First-principles data

When antifluorite sodium telluride is calculated with PET-OMat (a learned potential that was trained on PBE), at its own relaxed structure and not DFT's, the E_f is -0.95 eV atom⁻¹. Measurements on Na2Te (Fm-3m) find a formation enthalpy of -351.3 kJ/mol (298 K).

We ran r2SCAN meta-GGA on CaAl4O7 (C2/c) and found that its E_f is -3.32 eV atom⁻¹. Measurements on it find a formation enthalpy of -4023 kJ/mol (monoclinic).

We ran B3LYP on phase II cesium nitrate and found that its E_f is -0.96 eV atom⁻¹. Measurements on CsNO3 (P31) find a formation enthalpy of -1.049 eV/atom (298 K).

We ran HSE06 with spin-orbit coupling on cubic perovskite cesium calcium chloride (after r2SCAN+rVV10 structural relaxation) and found that its computed bandgap is 6.83 eV.

When Ti2AlC MAX phase is calculated with revPBE+D3, the E_f is -0.71 eV atom⁻¹.

When wulfenite (lead molybdate) (I41/a) is calculated with revPBE (remark: of the electrons alone, at long wavelengths), the n is 2.20 and the birefringence δ is 0.0882. As measured, it has a refractive index of 2.4 (wulfenite, at 589 nm, single value listed) and a size of the birefringence of 0.122 (wulfenite, at 589 nm).

When rock-salt BaSe (Fm-3m) is calculated with DFT (PBE), the computed bandgap is 2.02 eV. Experiment gives it a band gap of 3.42 eV (NaCl type, single crystal, 2 K, indirect, X conduction band to Gamma valence band).

We ran PBE+D3 on pyrite FeS2 (Pa-3) (remark: of the electrons alone, at long wavelengths) and found that its n is 4.46 and its birefringence δ is 0.000. In the lab, it shows a refractive index of 2.5 (pyrite type, at 496 nm).

We ran B3LYP on Na2CdGe2S6 (Cc) (geometry optimized with r2SCAN) and found that its computed bandgap is 3.68 eV.

We ran rVV10 on kagome CsTi3Bi5 and found that its unit-cell parameter a is 5.866 Å and its length of lattice vector c is 9.421 Å.

When cadmium tin phosphide chalcopyrite is calculated with vdW-DF2, the E_f is -0.12 eV atom⁻¹. Experimentally, CdSnP2 (I-42d) has a formation enthalpy of -89.8 kJ/mol.

When zircon erbium orthovanadate is calculated with r2SCAN meta-GGA (remark: 4f levels left out), the computed bandgap is 3.33 eV.

When GaCl3 (gallium trichloride) (C2/m) is calculated with LAK, the unit-cell parameter a is 11.985 Å, the unit cell dimension b is 6.745 Å, the length of lattice vector c is 6.916 Å and the β angle is 124.75 °.

We ran r2SCAN+rVV10 on bismoclite (bismuth oxychloride) and found that its NAC-corrected ω_max at Γ is 543 cm⁻¹.

When ZrIr (Pm-3m) is calculated with BEEF-vdW, the atomic volume is 18.2 A^3/atom. Experiment gives ZrIr (Pm-3m) a volume of 18.26 Å³/atom (diffraction).

We ran DFT (PBEsol) on rock-salt sodium hydride and found that its computed minimum direct energy gap is 4.52 eV.

We ran OFR2, Reuss's bound, as under hydrostatic pressure on 2H-MoSe2 (P63/mmc) and found that its compression modulus is 25 GPa. As measured, it has a bulk modulus of 45.7 GPa.

We ran rVV10 on NaCl-type cerium nitride and found that its m_spin(Ce) is 0.42 μB.

When rock-salt calcium oxide is calculated with PBE+D3, the NAC-corrected ω_max at Γ is 554 cm⁻¹ and the ωLO(q → 0) is 554 cm⁻¹. Experiment gives it a zone-centre LO phonon of 575 cm⁻¹ (cubic, infrared reflectance).

When Ti2Ag (I4/mmm) is calculated with rVV10, the atomic volume is 17.5 A^3/atom.

We ran DFT (PBE) on kotoite (magnesium orthoborate) (remark: of the electrons alone, at long wavelengths) and found that its n is 1.70 and its birefringence δ is 0.0231. In the lab, it shows a refractive index of 1.6514 (kotoite, single crystal, at 589 nm, least principal value, artificial crystal, prism).

When stibnite antimony trisulfide (Pnma) is calculated with BEEF-vdW, with its ensemble's spread, the E_f is -0.28 eV atom⁻¹. As measured, it has a formation enthalpy of -36 kcal/mol (298 K).

We ran optB88-vdW on Mg10Si3O14(OH)4 (Pnn2) and found that its compression modulus is 143 GPa. In the lab, Mg10Si3O14(OH)4 (superhydrous phase B, Pnnm) shows a bulk modulus of 132.2 GPa (300 K, Birch-Murnaghan fit, pressure derivative fixed at 5.8, in situ X-ray diffraction).

When FeB-type hafnium monosilicide is calculated with PET-OMat (a learned potential that was trained on PBE), at its own relaxed structure and not DFT's, the atomic volume is 17.2 A^3/atom. When HfSi (Pnma) is measured, the volume is 16.97 Å³/atom (diffraction).

When Ga2SnGeS6 (Fdd2) (after r2SCAN+rVV10 structural relaxation) is calculated with HSE06 with spin-orbit coupling, the computed bandgap is 2.19 eV.

When Ce3Ga3Ge2O10S3 (P-62c) is calculated with HSE06 hybrid DFT, the computed bandgap is 3.13 eV.

When chalcopyrite zinc germanium arsenide is calculated with SCAN, the single-crystal elastic constant C33 is 109 GPa, the single-crystal elastic constant C44 is 56.4 GPa and the single-crystal elastic constant C66 is 54.9 GPa.

When θ-CuAl2 (I4/mcm) is calculated with r2SCANh, the atomic volume is 14.4 A^3/atom. Experiment gives it a volume of 14.96 Å³/atom (diffraction).

We ran rVV10 on spinel iron chromium sulfide and found that its atomic volume is 17.6 A^3/atom. Experimentally, it has a volume of 17.83 Å³/atom (diffraction).

We ran DFT-LDA on 413 MAX phase AlTi4N3 (remark: the same as without the splitting, since it is a metal in LDA) and found that its NAC-corrected ω_max at Γ is 639 cm⁻¹.

We ran PBE+D3 on gahnite (zinc aluminate) and found that its E_f is -2.66 eV atom⁻¹. Experimentally, it has a formation enthalpy of -2071.1 kJ/mol, or -3.0665 eV/atom (cubic, 298 K).

When AgAuTe4 (P2/c) is calculated with DFT-LDA, the E_f is -0.07 eV atom⁻¹.